r2SCAN meta-GGA run on CaMgSi₂N₄ in I4̄, tetragonal finished: net magnetic moment = 0.0 μB per atom
r2SCAN meta-GGA run on Pd3InH in Pm-3m finished: net magnetic moment = 0.0 μB per atom
r2SCAN meta-GGA run on ZrRu2 in P63/mmc finished: formation energy = -0.4 eV per atom
PBEsol, from the optical spectrum run on CaCo₂Si₂ in I4/mmm, tetragonal, wavelength: 633, thickness: 10 finished: plasma energy of the free electrons = 4.08 eV
r2SCAN meta-GGA run on NaBiO₂ in C2/c, monoclinic finished: hole mass in the heaviest direction = 2.98 mₑ, holes' distance to the next band at their edge = 0.69 eV, electrons' least distance to the next band, among the states near their edge = 1.54 eV, holes' least distance to the next band, among the states near their edge = 0.65 eV
r2SCAN+rVV10 run on Sb₂AsS₂ in C2/m, monoclinic finished: volume = 25 Å³ per atom [measured: volume 24.04 Å³/atom (diffraction)]
r2SCAN+rVV10 run on AgAsOF₄ in I4̄, tetragonal finished: density = 4.95 g/cm³, energy above competing phases = 104 meV/atom, cohesive energy = 3.55 eV/atom
r2SCAN meta-GGA run on aurous sulfate (Au₂SO₄) in C222, orthorhombic finished: electronic permittivity by r2SCAN = 5.27
r2SCAN+U+rVV10 run on Rb2MnVBr6 in P21/c finished: mean electron effective mass = 0.86 electron masses
HSE06 hybrid DFT run on tin(II) oxide (SnO) in P2₁3, cubic finished: volume = 18 Å³ per atom [measured: SnO (P4/nmm): volume 18.13 Å³/atom (296 K, diffraction)]
r2SCAN+rVV10 run on TiTcRuSb in P4/nmm, tetragonal finished: energy above competing phases = -37 meV/atom, states at Fermi level = 0.04 per eV per atom
r2SCAN+rVV10 run on Cu₂Ga₂Te₃S in C2, monoclinic finished: formation energy = -0.4 eV per atom